Calculated properties

Task: estimate the DFT (PBE) result for Sr3Mn2P4 (C2/c).
Answer: formation energy from the elements -0.8 eV per atom

Task: estimate the DFT (PBEsol) result for Pb2SnTiO6 (P4mm).
Answer: formation energy from the elements -2.0 eV per atom

Q: What does DFT (PBEsol) give for Bi2InGaO6 (R3)?
A: The formation energy from the elements is -1.4 eV per atom.

Task: estimate the DFT (PBE) result for AgGaTe2 (C2/m) (remark: doubtful: it relaxed to a cell whose proportions differ from the given one's by over 8%).
Answer: formation energy from the elements -0.1 eV per atom
Experimentally, AgGaTe2 (I-42d) has a formation enthalpy of -119.6 kJ/mol (298 K, EMF).

Task: estimate the RPBE result for CsAlSeTe (Fmmm) (remark: doubtful: it includes the strain energy of another functional's geometry).
Answer: formation energy from the elements -0.9 eV per atom

Task: estimate the PET-MAD-S 1.6+D3(BJ) (machine-learned potential) result for SnTiS4 (P3m1).
Answer: formation energy from the elements -1.1 eV per atom

Q: What does DFT-LDA give for NbWSe3Te (P3m1) (remark: doubtful: it includes the strain energy of another functional's geometry)?
A: The formation energy from the elements is -0.6 eV per atom.

Task: estimate the PET-OMat-S (machine-learned potential) result for AgAl (P-6m2).
Answer: formation energy from the elements -0.1 eV per atom

Task: estimate the DFT-LDA result for rhombohedral perovskite LaGaO3.
Answer: formation energy from the elements -3.1 eV per atom

Q: What does LAK give for NbMo (R-3m) (remark: doubtful: it includes the strain energy of another functional's geometry)?
A: The formation energy from the elements is 0.4 eV per atom.

Task: estimate the PBE+U result for La3VO7 (Cmcm).
Answer: formation energy from the elements -3.5 eV per atom

Q: What does DFT (r2SCAN) give for Ga5P3Sb2 (R3m)?
A: The formation energy from the elements is -0.3 eV per atom.

Task: estimate the PBE+U result for Sr2PVO6 (I4/mmm).
Answer: formation energy from the elements -2.9 eV per atom

Task: estimate the DFT (r2SCAN) result for CdZn7O8 (Amm2).
Answer: formation energy from the elements -1.6 eV per atom

Task: estimate the DFT-LDA result for ScNbSe2Te2 (P-6m2) (remark: doubtful: it includes the strain energy of another functional's geometry).
Answer: formation energy from the elements -0.8 eV per atom

Task: estimate the rSCAN result for Zr6C5 (C2/m) (remark: doubtful: it includes the strain energy of another functional's geometry).
Answer: formation energy from the elements -1.0 eV per atom

Task: estimate the MACE-MPA-0 (machine-learned potential) result for Cd2SeTe (R-3m) (remark: doubtful: it includes the strain energy of another functional's geometry).
Answer: formation energy from the elements -0.4 eV per atom

Q: What does DFT (PBE) give for CdSiMoO6 (P312) (remark: doubtful: it includes the strain energy of another functional's geometry)?
A: The formation energy from the elements is -1.9 eV per atom.

Task: estimate the DFT (PBE) result for Hf2Ni2Sn (P42/mnm).
Answer: formation energy from the elements -0.6 eV per atom

Task: estimate the MACE-MPA-0 (machine-learned potential) result for L12 Pt3Ga (Pm-3m).
Answer: formation energy from the elements -0.4 eV per atom
When it is measured, the formation enthalpy is -165 kJ/mol (powder, direct synthesis calorimetry at 1373 K).

Q: What does PBE+D3(BJ) give for orthorhombic CsPbBr3 (Pnma) (remark: doubtful: it includes the strain energy of another functional's geometry)?
A: The formation energy from the elements is -1.5 eV per atom.

Task: estimate the DFT (r2SCAN) result for HgGa2S4 (Ama2).
Answer: formation energy from the elements -0.6 eV per atom

Task: estimate the MACE-MPA-0 (machine-learned potential) result for VPtSe2Te2 (P2/m) (remark: doubtful: it includes the strain energy of another functional's geometry).
Answer: formation energy from the elements -0.4 eV per atom

Q: What does DFT (r2SCAN) give for ScNbO4 (P-4m2)?
A: The formation energy from the elements is -3.3 eV per atom.